DFT results

PBE gives the (010) face of orthorhombic FeB4 (d_slab = 10.6 Å) (remark: doubtful) a mean density of states in a window of roughly ±0.2 eV centred on EF of 0.265 states/eV per atom.
RPBE predicts that a neutral Hf-on-Zr antisite in Hf2ZrCN2 in P3m1 (24-atom cell, from the pure elements) (remark: doubtful: it includes the strain energy of another functional's geometry) has an E_f of 0.00 eV.
PBE gives the (100) face of WMoSi4 in C2/m, no. 12 (d_slab = 11.7 Å) (remark: doubtful: it includes the strain energy of another functional's geometry) a surface formation energy of 2.51 J m-2.
PBE gives YIrAl in Imma, no. 74 (remark: doubtful: it includes the strain energy of another functional's geometry) a formation energy of -0.83 eV per atom.
Experiment gives K (bcc, Im-3m) a mean surface energy of 0.149 J/m². r2SCAN gives the (110) surface of K in Im-3m (14.9 Å film) (remark: doubtful: it includes the strain energy of another functional's geometry) a surface formation energy of 0.12 J m-2.
Experimentally, BiSbTe3 (alloy, R-3m) has a highest zone-centre phonon of 155.5 cm⁻¹ (Raman). MACE-MPA-0 (machine-learned potential) predicts that BiSbTe3 in Immm, no. 71 (remark: doubtful: it relaxed to a cell whose proportions differ from the given one's by over 8%; without LO-TO splitting) has a highest Γ-point phonon frequency of 117 cm-1.
PBE+D3(BJ) gives Tl2O in R-3m, no. 166 a CBM effective mass of 0.15 m0.
r2SCAN gives CoAuSi2 in Pmn21, no. 31 a formation energy of -0.03 eV per atom.
In the lab, undoped PbSe (Fm-3m) shows a band gap of 0.27 eV (approximate). LDA predicts that a Sb_Se center in PbSe in Cmcm, no. 63 (on 1 of 12 sublattice sites) has a theoretical largest gap near EF of 0.376 eV and a theoretical energy gap between occupied and unoccupied states of 0.000 eV.
PBE predicts that the (010) face of ScCoSi in Pnma, no. 62 (d_slab = 6.0 Å) has a mean density of states in a window of roughly ±0.2 eV centred on EF of 0.717 states/eV per atom.
PBEsol gives InGaAl2O6 in R3, no. 146 (remark: doubtful) a mh* (harmonic average over directions) of 1.657 m0.
PBEsol gives the (100) face of PtNiAl2 in P21, no. 4 (d_slab = 9.5 Å) a mean density of states in a window of roughly ±0.2 eV centred on EF of 0.334 states/eV per atom.